Cd8Te7Se (space group F-43m), As on Cd's site by the study of a defect in HSE06 (with r2SCAN+rVV10's lattice and size correction) -> donor level below the CBM (HSE06) 0.03 eV, HSE06-calculated depth ΔE of the deepest defect level from the closer of Ec and Ev 0.03 eV
silver chromium diselenide (space group No. 160) by r²SCAN -> cell volume per atom 21.2 Å^3/atom [experimental value: volume 20.66 Å³/atom (4 K, diffraction)]
MgZn3O4 (space group Cm), (010) surface by PET-MAD -> MLIP molecular adsorption energy of H2 (MLIP-relaxed structures) -0.17 eV
Dy2 Pt1 Si3 (space group No. 69) by r²SCAN -> B0 120 GPa
Mo2 Na2 O11 Se2 (space group No. 15) by HSE06 -> net magnetization 0.00 μ_B/atom
Ag24 Co1 P24 S23 (space group No. 1) by r²SCAN -> cell volume per atom 20.7 Å^3/atom
Sm3BiO6 (space group R-3) by r2SCAN+rVV10 -> cell volume per atom 16.5 Å^3/atom
Ba(VO)2(AsO4)2 (space group Cc) by r2SCAN+U -> calculated energy band gap 2.21 eV
Mg1 O3 Zn2 (space group No. 36) by r²SCAN -> E_form -2.05 eV/atom
Ge1 Pr2 Rh3 (space group No. 166) by r²SCAN -> E_form -0.81 eV/atom
strontium pyroarsenate (space group No. 2) by r²SCAN -> mass density 4.47 g cm⁻³, signed distance to the hull of all other phases (positive above) -5 meV per atom, E_coh 4.94 eV/atom
Rh6 Ti5 V1 (space group No. 71) by LDA -> E_form -0.73 eV/atom
Ag1 Nb2 Te4 (space group No. 6) by r2SCAN+rVV10 -> γ (most stable face and termination) 0.60 J m⁻²
Ce5 O16 Zr3 (space group No. 21) by HSE06 -> calculated energy band gap 3.52 eV
As1 Co1 O1 Y1 (space group No. 129) by r²SCAN -> E_form -1.97 eV/atom
Ba1 In2 Pd3 (space group No. 191), (10-10) facet by r²SCAN -> electron work function 2.79 eV
Rb2Pt2Ge (space group R-3m) by r2SCAN+rVV10 -> net magnetization 0.00 μ_B/atom
sodium zinc pyrophosphate (space group No. 14) by r²SCAN -> B0 34 GPa
Ba2 Cu2 S5 Th1 (space group No. 12) by HSE06 -> calculated direct band gap 1.76 eV, calculated band gap including spin-orbit coupling 1.65 eV [experimental value: band gap 1.86 eV (single crystal, single-crystal optical measurement)]
Ca2 Mo1 O6 Ta1 (space group No. 11) by r2SCAN+U -> mass density 6.14 g cm⁻³, signed distance to the hull of all other phases (positive above) -13 meV per atom
Br3 I4 Ta3 Te1 (space group No. 156) by HSE06+D3 -> E_form -0.71 eV/atom
Na3SnF7 (space group Imma) by HSE06 -> calculated direct band gap 6.98 eV
O32 Si1 Zr15 (space group No. 1) by r²SCAN -> net magnetization 0.00 μ_B/atom
LaPd2Sb2 (space group P4/nmm), (112) surface by r²SCAN -> electron work function 4.12 eV
AgAlTe2 (space group I-42d), (110) surface by r2SCAN+rVV10 -> surface energy 0.43 J m⁻²
Bi1 Sb1 Se2 Te1 (space group No. 160), (01-18) facet by r2SCAN+rVV10 -> surface energy 0.35 J m⁻²
Ta2WSn (space group P42/mmc), (201) surface by r²SCAN -> surface energy 2.49 J m⁻²
GeSi2O6 (space group C2), neutral Ge vacancy by r²SCAN -> change in net spin moment caused by a single vacancy 0.00 Bohr magnetons
Be1 S4 Y5 (space group No. 87) by r²SCAN -> E_form -1.85 eV/atom
Ag1 In31 Se32 Te16 (space group No. 1), without spin polarization by r2SCAN+rVV10 -> cell volume per atom 33.7 Å^3/atom
Hf2 O12 Rb1 Sb3 (space group No. 167) by a fit to the RPA's screening (on r2SCAN's bands) -> screening parameter 1.24 Å⁻¹
Ag1 Cu4 (space group No. 87), (121) facet by r²SCAN -> surface energy 1.34 J m⁻²